DFT results

PdSeO4 [C2/c] by r2SCAN meta-GGA -> net moment 0.00 μB/atom
LaLuAs [I4/mmm, no. 139] by r2SCAN+rVV10 (remark: the magnetic order is undecided) -> net moment 0.00 μB/atom
VReSi4 [P4/mmm, no. 123] by DFT (PBEsol) -> net moment 0.00 μB/atom
PtAl [Cmcm, no. 63] by DFT (PBE) -> net moment 0.00 μB/atom
Y3ScO6 [Ia-3, no. 206] by r2SCAN meta-GGA -> net moment 0.00 μB/atom
ErPd2Si2 [I4/mmm, no. 139] by r2SCAN meta-GGA (remark: 4f moments left out) -> net moment 0.00 μB/atom; vs measured: saturation moment per atom = 1.52 μB (single crystal, in a saturating field, along c, 1.8 K, vibrating-sample magnetometry at 120 kOe along the easy c axis)
KRh2P2 [I4/mmm, no. 139] by r2SCAN+rVV10 -> net moment 0.00 μB/atom
KNaLaNbO5 [P4/nmm, no. 129] by r2SCAN meta-GGA -> net moment 0.00 μB/atom